Computed values

Task: estimate the DFT (r2SCAN) result for TiCrB8 (space group Pmmm).
Answer: largest atomic moment 0.95 μB, magnetisation 0.00 T, size of the spin polarisation at Fermi level 0.0 % and lead of parallel spins over the best other order -54.5 meV per magnetic atom

Q: What does hybrid DFT (HSE06) give for ThSiO4 (space group I4_1/amd)?
A: The theoretical band gap is 6.94 eV.

Task: estimate the DFT (r2SCAN) result for PaPtSi (space group I41md).
Answer: bulk modulus 165 GPa

Q: What does r²SCAN+U give for CoMnF8 (space group Imm2) (element: Li)?
A: The mean voltage of filling it with Li is 6.87 V and the capacity on filling it with Li is 98 mAh/g.

Task: estimate the hybrid DFT (HSE06) result for glaserite-type Rb3Lu(PO4)2.
Answer: theoretical band gap 6.44 eV

Q: What does r²SCAN+U, with Eu²⁺ and U = 5 eV give for LiEuF3 (space group Pm-3m)?
A: The position of the lowest empty 4f level by r2SCAN+U is 14.7 eV and the position of the highest filled 4f level by r2SCAN+U is 3.8 eV.

Task: estimate the DFT (r2SCAN) result for Ba2CoSbO6 (space group P4mm).
Answer: formation energy -2.19 eV per atom

Task: estimate the the Bethe-Salpeter equation (on r²SCAN's bands) result for hexagonal La2O3 (gap: HSE06).
Answer: binding energy of the lowest singlet exciton by the Bethe-Salpeter equation 0.597 eV, height of the first bright exciton above the lowest singlet 69 meV, total oscillator strength of the first bright exciton 0.34 per nm³, best-polarised oscillator strength of the first bright exciton 1.0 per nm³ and height of the lowest singlet exciton above the lowest triplet 144.2 meV

Q: What does DFT (r2SCAN) give for Li2AuSb (space group F-43m)?
A: The volume is 17.6 Å³ per atom.
As measured, it has a volume of 16.71 Å³/atom (diffraction).

Q: What does r²SCANh give for CsXeF2(BF4) (space group P3m1)?
A: The formation energy is -2.32 eV per atom.

Q: What does DFT-PBE give for CsSmZnTe3 (space group Cmcm)?
A: The density is 5.24 g/cm³ and the energy above competing phases is -18 meV/atom.
When it is measured, the density is 5.575 g/cm³ (orthorhombic, 153 K, calculated from X-ray cell).

Q: What does DFT-PBE give for GdHS (space group P6_3/mmc)?
A: The largest atomic moment is 6.76 μB, the magnetisation is 0.00 T and the lead of parallel spins over the best other order is -8 meV per magnetic atom.

Task: estimate the DFT-PBE result for HgCo2S4 (space group Fd-3m).
Answer: net magnetic moment 0.00 μB per atom

Task: estimate the hybrid DFT (HSE06) result for RbRaBr3 (space group Pnma).
Answer: theoretical band gap 4.97 eV

Task: estimate the HSE06+D3 result for Hg5As2 (space group I213).
Answer: theoretical band gap 0.74 eV

Task: estimate the G₀W₀@r²SCAN result for KCrS2 (space group R-3m) (start: r²SCAN).
Answer: band gap by G0W0 from r2SCAN 2.76 eV, least direct gap within one spin by G0W0 from r2SCAN 2.86 eV, splitting of the conduction edge between the spins by G0W0 from r2SCAN 0.18 eV and splitting of the valence edge between the spins by G0W0 from r2SCAN 0.51 eV